Calculated properties

Zr6Fe7 (space group R-3m) by DFT-LDA (remark: doubtful: it includes the strain energy of another functional's geometry) -> ΔHf -0.19 eV per atom
orthorhombic bismuth phosphate (space group Cmcm) by HSE -> mean atomic volume 13.6 A^3/atom; vs experimental value: BiPO4 (P21/m): volume = 13.44 Å³/atom (diffraction)
Ge2PtS2Te2, V_{Ge}^× in a sheet, 35-atom supercell, referenced to the pure elements by r²SCAN -> formation enthalpy 2.45 eV
tetragonal intermetallic Ti2CrZn (space group P4/mmm), Ta_{Ti}, site fraction 1/16 by GGA-PBEsol -> mean density of states in a window of roughly ±0.4 eV centred on EF 0.992 states/eV per atom
hexagonal SbSeCl (space group P6_3mc), As_{Se}, site fraction 1/18 by r²SCAN+D3(BJ) (remark: doubtful: the moment doesn't fit the electron count, so bands are partly filled on this k-mesh) -> total magnetization of the cell 0.750 μ_B, maximum local spin moment 0.120 μ_B
tetragonal CaRh2Ge2 (calcium rhodium germanide) (space group P4/nmm), (100) surface plane, film 4.2 angstroms in thickness by DFT-LDA -> mean density of states in a window of roughly ±0.2 eV centred on EF 0.565 states/eV per atom
tetragonal La4PSe2S (space group I4/mmm) by r²SCAN -> elastic constant C33 179.0 GPa, elastic constant C44 26.10 GPa, La4PSe3–La4PS3 mixing energy (I4/mmm endmembers as reference) 12.39 meV/atom, Poisson's ratio from the Hill-averaged bulk and shear moduli 0.268, longitudinal wave velocity of the polycrystalline aggregate 4.760 km s⁻¹, vt (polycrystal) 2.681 km s⁻¹
orthorhombic dicopper tin trisulfide (space group Imm2), (010) surface plane, film 11.4 angstroms in thickness by HSE -> calculated E_gap 0.85 eV
InGaS3 (space group P61), Ge substituting for Ga, 1 in 6 by PET-OMAD-S (machine-learned potential) -> substitution energy E_sub 1.36 eV
pyrochlore mercury pyroantimonate, V_{Hg}^×, 44-site supercell by GGA-PBEsol -> mean density of states in a window of roughly ±0.4 eV centred on EF 0.362 states/eV per atom
monoclinic intermetallic Pt2Ni5Al7 (space group P2/m) by BEEF-vdW -> ΔHf -0.73 eV per atom
LaYSbO2 (space group I4mm), neutral B interstitial, 25-atom cell by MVS -> mean density of states in a window of roughly ±0.4 eV centred on EF 0.031 states/eV per atom